Simulation summary

| formula | space group | experiment | theory | remark | average volume per atom [Å^3/atom] |
|---|---|---|---|---|---|
| Al4CuPt | Cmme, no. 67 | - | EAM (force field) | doubtful: it relaxed to a cell whose proportions differ from the given one's by over 8% | 16.5 |
| B2SbP | P-4m2, no. 115 | - | PET-OMAD-S+D3(BJ) (machine-learned potential) | - | 14.0 |
| ZrWO4 | F222 | - | PET-MAD-S 1.6 (machine-learned potential) | - | 12.8 |
| WHfO4 | Pc, no. 7 | - | DFT (PBE) | - | 11.1 |
| CsRbSnBr6 | F-43m | - | DFT (PBEsol) | - | 34.2 |
| TaSbNbVO10 | Pm | - | DFT (PBE) | - | 16.2 |
| B1 rubidium fluoride | - | volume 22.43 Å³/atom (diffraction) | DFT (PBE) | - | 23.7 |
| tetragonal strontium stannate | - | SrSnO3 (Pnma): volume 13.13 Å³/atom (diffraction) | DFT (r2SCAN) | - | 13.3 |